## Si4C3Ge [P-43m], neutral Ge vacancy, 64-atom cell
r2SCAN results
remark: doubtful
density of states within about 0.4 eV of the Fermi level: 0.043 states/eV per atom

## BaSrTi2O6 [Fm-3m]
PBEsol results
mean electronic relative permittivity: 6.580
long-wavelength refractive index (mean over directions): 2.565
birefringence (extraordinary less ordinary index): 0.000
measured: Ba0.5Sr0.5TiO3 (alloy, Pm-3m): electronic permittivity 5.43 (298 K, square of refractive index, film deposited at 25% OMR, refractive index squared), refractive index 2.37 (film, at 600 nm, 298 K)

## cubic SrF<sub>2</sub> (111) [Fm-3m], thickness t = 13.3 Å
PBE+D4 results
theoretical smallest direct gap: 6.535 eV

## Sc2O2S [P63/mmc], Ti substituting for Sc, 25% Ti
PBEsol results
net spin moment of the cell: 0.951 μB
largest spin moment on one atom: 0.769 μB

## Nb4CP3 [P3m1], neutral Nb vacancy (site 6 of 8), 48-atom cell, from the pure elements
r2SCAN results
defect formation energy: 1.4 eV

## BiSbTeSe2 [R3m]
PBE0+D3(BJ)-ATM results
remark: doubtful: it includes the strain energy of another functional's geometry
energy of mixing from BiSbTe3 and BiSbSe3 in the R3m structure: -22.45 meV/atom

## Na3OCl [Pm-3m]
PBEsol results
volume: 18 Å³ per atom
measured: volume 18.18 Å³/atom (diffraction)

## Na<sub>3</sub>K<sub>2</sub>Cl<sub>5</sub> [I4/mmm]
r2SCAN results
mean electron mass: 0.43 electron masses

## CaSO<sub>4</sub> (110) [F-43m], thickness t = 6.0 Å
PBEsol+D3(BJ) results
ionization potential: 7.5 eV

## NiTe<sub>2</sub> [C2/m]
PBE+D3(BJ) results
lattice constant a: 6.657 Å
lattice constant b: 3.842 Å
lattice constant c: 5.103 Å
density: 7.987 g/cm³
mean distance to the nearest neighbour: 2.575 Å
mean distance from Ni to its 6 nearest neighbours: 2.576 Å
measured: NiTe2 (CdI2 type, P-3m1): density 7.73 g/cm³

## SiGe [P1]
PBEsol results
lattice constant a: 3.932 Å
lattice constant b: 6.802 Å
lattice constant c: 6.804 Å

## SnS [Pnma]
WC results
energy of formation: -0.6 eV per atom
measured: formation enthalpy -100 kJ/mol (298 K)